First-principles data

Calculations on ScZn2 (P6/mmm) with r2SCAN-L yield a formation energy of -0.38 eV/atom.

With HISS, we obtain for CaTiPt2Sn (I-4m2) a lowest optical phonon at the zone centre (negative if imaginary) of 75.58 cm⁻¹.

With r²SCAN, we obtain for LiAg2Ga3O6 (C2/m) a static dielectric constant of 11.1.

Calculations on Ba4Cd2Sb3P (Cm) with r²SCAN yield a formation energy of -1.05 eV/atom.

With GGA-PBEsol, we obtain for CaInAlGe2 (P3m1) a lowest optical phonon at the zone centre (negative if imaginary) of 68.62 cm⁻¹, a resistivity from phonons at 300 K (in the basal plane) of 41.02 μΩ cm, a resistivity from phonons at 300 K (along c) of 72.70 μΩ cm, an electron-phonon coupling constant λ of 0.235 and an electrons' mean free path at 300 K of 12.50 nm.

With DFT-LDA, we obtain for CdGeIn4O8 (R3m) (remark: doubtful: the gap is so narrow that the bands may be inverted) a mean electron effective mass of 0.83 m_e.

With r²SCAN, we obtain for Nb4Co5Ir3 (P2/m) a density of states within about 0.4 eV of the Fermi level of 0.967 states/eV per atom, a spin polarisation near the Fermi level of -16.60 % and a largest spin moment on one atom of 1.731 μB.

With DD-r2SCANH, we obtain for CdZn3SeTe3 (Amm2) a computed band gap of 2.04 eV.

Calculations on HgZn4SeTe4 (Cm) with GGA-PBEsol yield a volume of 27.9 Å³/atom.

With CHGNet 0.3.0 (machine-learned potential), we obtain for Cr2Mn (Cmcm) ((010) biaxial strain, ε_∥ = +1.6%, ε_⊥ = 0) a lowest optical phonon at the zone centre (negative if imaginary) of 27.44 cm⁻¹.

With SevenNet-0+D3(BJ) (machine-learned potential), we obtain for Sc2GaAl2N5 (R3m) a formation energy of -1.40 eV/atom.

With r2SCAN+D3(BJ)-ATM, we obtain for CsHTe (P21/m) a lowest optical phonon at the zone centre (negative if imaginary) of 17.16 cm⁻¹, a mean electronic relative permittivity of 3.183 and a long-wavelength refractive index (mean over directions) of 1.784.

Calculations on GeSi3 (R-3) (under uniaxial strain of +0.5% in the [0001] direction) with PET-OMAD-S (machine-learned potential) yield an energy relative to the unstrained cell of 0.114 meV/atom and a uniaxial stress, positive in tension of 0.431 GPa.

Measurements on Ca3GeO (Pm-3m) at ambient pressure find a volume of 21.14 Å³/atom (diffraction). Calculations on cubic inverse perovskite Ca3GeO (under 2 GPa pressure) with BLYP yield a volume of 21.2 Å³/atom.

With GGA-PBEsol, we obtain for Cd3HgSTe3 (P3m1) a shear modulus (Hill average) of 13.62 GPa, a Young's modulus (Hill average) of 37.04 GPa, an elastic constant C11 of 62.54 GPa, an elastic constant C12 of 36.83 GPa, an elastic constant C13 of 31.24 GPa and an elastic constant C33 of 73.65 GPa.

With r²SCAN, we obtain for Sn3Ge2C (I-4m2) (remark: without LO-TO splitting) a highest zone-center phonon frequency of 448 cm-1.

Experimentally, unstrained ScCuO2 (P63/mmc) has a volume of 12.74 Å³/atom (290 K, diffraction). With SevenNet-0 (machine-learned potential), we obtain for 2H-ScCuO2 (under uniaxial strain of -2% in the [1-100] direction) a volume of 12.9 Å³/atom.

Calculations on Al4Pt2GaGe (P-6m2) with WC yield a density of states within about 0.2 eV of the Fermi level of 0.266 states/eV per atom.

Calculations on Cs2Sn2Cl5I (Amm2) (ε_biax = -2% in the (001) plane) with WC yield a computed smallest direct gap of 1.232 eV.

Calculations on BeZnTe2 (Pmn21) (under uniaxial strain of +1.2% in the [001] direction) with PET-MAD-S 1.6+D3(BJ) (machine-learned potential) yield a volume of 25.1 Å³/atom.

Calculations on LuZnPO (R-3m) with HSE yield a computed smallest direct gap of 1.822 eV.

With r²SCAN, we obtain for MoAlSb (I4mm) a density of states within about 0.4 eV of the Fermi level of 0.130 states/eV per atom.

With HSE, we obtain for B2PAs (P-4m2) (-3.6% [100] uniaxial strain, lateral dimensions fixed) a computed smallest direct gap of 1.564 eV.

With HSE, we obtain for PdIn2 (Fm-3m) (remark: without LO-TO splitting) a highest zone-center phonon frequency of 149 cm-1.

Calculations on Al5AsSb4 (I-4) (under 0.5 GPa pressure) with mBJ yield a computed smallest direct gap of 2.187 eV.

Experimentally, unstrained BaTiO3 (R3m) has a volume of 12.85 Å³/atom (diffraction). With TPSS, we obtain for rhombohedral BaTiO3 (ε_biax = +1.6% in the (11-20) plane) a volume of 13.2 Å³/atom.

Calculations on Fe2Pd2Al (R-3m) with GGA-PBEsol yield an elastic constant C13 of 98.45 GPa, an elastic constant C33 of 290.9 GPa, an elastic constant C44 of 54.96 GPa, a largest spin moment on one atom of 2.660 μB, a Poisson's ratio (Hill average) of 0.370 and a longitudinal speed of sound in a polycrystal of 5.214 km/s.

With GGA-PBEsol, we obtain for CaAg2S2 (I4/mmm) a volume of 19.5 Å³/atom.

Calculations on ZnCdO2 (I-42d) (under 12 GPa pressure) with PET-OMat-S (machine-learned potential) yield a volume of 12.3 Å³/atom.

With GGA-PBEsol, we obtain for Sc4N3 (I4/mmm) a phonon-limited resistivity at 300 K of 24.1 μΩ cm.

Calculations on AlIn3S2Se4 (Cm) with HSE yield a computed smallest direct gap of 2.306 eV.

Calculations on SO2 (P212121) with HSE06+D3(BJ) yield a computed smallest direct gap of 4.644 eV.